TaNi₆Zn (P6̄m2) was studied in PBEsol, where its single-crystal elastic constant C33 equals 391.4 GPa, its single-crystal elastic constant C44 equals 65.71 GPa, its Poisson's ratio from the Hill-averaged bulk and shear moduli equals 0.333, its polycrystalline longitudinal sound velocity equals 5.532 km s⁻¹, its transverse sound velocity vt of the polycrystalline aggregate equals 2.767 km s⁻¹ and its Debye characteristic temperature from elastic data equals 410.4 K. Within r²SCAN+D3(BJ), Zr₂SnS₂Se₄ (P3m1) (uniaxial strain ε = +2.4% along [112̄0]) is found to have a unit cell dimension a of 3.762 Å, a unit-cell parameter c of 18.14 Å, a mass per unit volume of 5.015 g/cc, a mean distance to the closest neighbouring atom of 2.631 Å, a distance from sulfur to the closest atom in its first coordination shell of 2.561 Å and a longest S–X distance (X = first-shell neighbor) of 2.627 Å. Within PBEsol, AlAgZn (P6̄m2) (lattice parameters set to MgAgZn values) (remark: without LO-TO splitting) is found to have a top zone-centre optical mode of 181 1/cm. Within EAM (force field), CuAl2-type Ta2Ni (I4/mcm) (+1.5% biaxial strain in the (001) plane) (remark: without LO-TO splitting) is found to have a top zone-centre optical mode of 313 1/cm. TlSrSCl (R3m) (lattice parameters set to KSrSCl values) was studied in HSE06, where its computed electronic band gap equals 3.19 eV. Within PET-OMat-S (machine-learned potential), TiNbMoGe (P4mm) is found to have a polycrystalline shear modulus in the Voigt-Reuss-Hill approximation of 63.47 GPa, an E_Hill of 168.5 GPa, a single-crystal elastic constant C11 of 242.6 GPa, a single-crystal elastic constant C12 of 123.3 GPa, a single-crystal elastic constant C13 of 114.7 GPa and a single-crystal elastic constant C33 of 279.2 GPa. Rb₆OTe₂ (Fm3̄m) was studied in r²SCAN+D3(BJ)-ATM, where its mean high-frequency relative permittivity equals 3.885, its orientationally averaged refractive index in the long-wavelength limit equals 1.971 and its refractive index difference ne − no equals 0.000. Within PET-MAD-S 1.6 (machine-learned potential), Zr₃Sb (Pmmn) (remark: without LO-TO splitting) is found to have a top zone-centre optical mode of 223 1/cm. half-Heusler TiIrAs (F-43m) was studied in LDA, where its electron band mass equals 0.57 m₀. Gd₃GaO (Pm3̄m) (uniaxial strain ε = -1.2% along [001]) was studied in PBEsol (remark: not the ground state; without LO-TO splitting), where its top zone-centre optical mode equals 445 1/cm. MgCu₂SnSeTe₃ (Cm) was studied in PBEsol, where its polycrystalline shear modulus in the Voigt-Reuss-Hill approximation equals 18.37 GPa, its E_Hill equals 49.25 GPa, its Poisson's ratio from the Hill-averaged bulk and shear moduli equals 0.340, its polycrystalline longitudinal sound velocity equals 3.726 km s⁻¹, its transverse sound velocity vt of the polycrystalline aggregate equals 1.833 km s⁻¹ and its Debye characteristic temperature from elastic data equals 202.3 K. Within r²SCAN+rVV10, Hf₂Nb₂CN₃ (P4mm) is found to have an electronic DOS in a window of about ±0.2 eV centered on the Fermi energy of 0.324 states/eV per atom. Within r2SCAN, Ra₃SrS₄ (Cmmm) (remark: without LO-TO splitting) is found to have a top zone-centre optical mode of 239 1/cm. In (Cmcm) was studied in HSE06 (remark: doubtful: the k-mesh, or the interpolation on it, may be too coarse), where its electronic DOS in a window of about ±0.2 eV centered on the Fermi energy equals 0.410 states/eV per atom. HfSi₂Ge₃N₈ (C2/m) was studied in TM, where its reciprocal of the direction-averaged inverse hole effective mass equals 0.479 m₀. Sb4O4TeS (Cmmm) was studied in r2SCAN, where its lowest q = 0 optical phonon frequency ν_opt (minus sign if imaginary) equals -133.8 1/cm. AgCuSi (F4̄3m) was studied in r²SCAN+D3(BJ), where its volume per atom equals 15.8 Å^3/atom. Cs₄PI (R3̄m) was studied in PET-OMat-S (machine-learned potential) (remark: without LO-TO splitting), where its top zone-centre optical mode equals 161 1/cm. orthorhombic BaSi₂ was studied in MVS, where its computed electronic band gap equals 1.18 eV. When BaSi2 (Pnma) is measured, the band gap is 1.3 eV (orthorhombic BaSi2 type, 300 K, indirect). Hg₃ZnSeTe₃ (Pmm2) ((001) biaxial strain, ε = +1.6%) was studied in GAM (remark: without LO-TO splitting), where its top zone-centre optical mode equals 142 1/cm. Within B3LYP, SO2 (P212121) (at 4 GPa) is found to have a computed smallest valence-to-conduction band gap at the same k-point of 4.276 eV. Within HISS, Sc₂YAl₂N₅ (R3m) is found to have a computed electronic band gap of 1.72 eV. rutile HfO₂ was studied in HSEsol, where its computed smallest valence-to-conduction band gap at the same k-point equals 5.479 eV. In experiments on HfO2 (phase not stated), the smallest direct gap is 5.9 eV. Within r²SCAN+SOC, Au₃BiTe₄ (C2/m) (remark: doubtful: it includes the strain energy of another functional's geometry) is found to have an E_f of -0.06 eV atom⁻¹. RuCoAl (Cmcm) ((001) biaxial strain, ε = -1.6%) was studied in PBEsol (remark: without LO-TO splitting), where its top zone-centre optical mode equals 414 1/cm. Within HSE06, Mg₂Sc₂Ni (I4/mmm) ((001) biaxial strain, ε = +1%) is found to have a computed electronic band gap of 0.00 eV. K2NiF4-type Ba₂ZrO₄ (under 12 GPa pressure) was studied in HSE06, where its computed smallest valence-to-conduction band gap at the same k-point equals 4.835 eV. MoAl₅ (Amm2) was studied in r2SCAN, where its volume per atom equals 15.4 Å^3/atom. Measurements on MoAl5 (R-3c) find a volume of 15.47 Å³/atom (diffraction). TiPtPd₂ (P4/mmm) was studied in MACE-MPA-0 (machine-learned potential), where its polycrystalline shear modulus in the Voigt-Reuss-Hill approximation equals 97.56 GPa, its E_Hill equals 253.0 GPa, its single-crystal elastic constant C11 equals 315.7 GPa, its single-crystal elastic constant C12 equals 160.2 GPa, its single-crystal elastic constant C13 equals 154.8 GPa and its single-crystal elastic constant C33 equals 294.9 GPa. Sc₃ZnN (Pm3̄m) was studied in HSE06, where its electronic DOS in a window of about ±0.2 eV centered on the Fermi energy equals 0.179 states/eV per atom, its polycrystalline shear modulus in the Voigt-Reuss-Hill approximation equals 94.23 GPa, its E_Hill equals 221.4 GPa, its single-crystal elastic constant C11 equals 233.9 GPa, its single-crystal elastic constant C12 equals 53.31 GPa and its single-crystal elastic constant C44 equals 96.96 GPa. Within PBEsol, Cd₂Hg₂ZnTe₅ (Cm) (remark: doubtful: the gap is so narrow that the bands may be crossed or inverted) is found to have a computed smallest valence-to-conduction band gap at the same k-point of 0.087 eV. Within DSH, MgZnS2 (R3m) (-4.5% biaxial strain in the (0001) plane) is found to have a computed smallest valence-to-conduction band gap at the same k-point of 4.406 eV.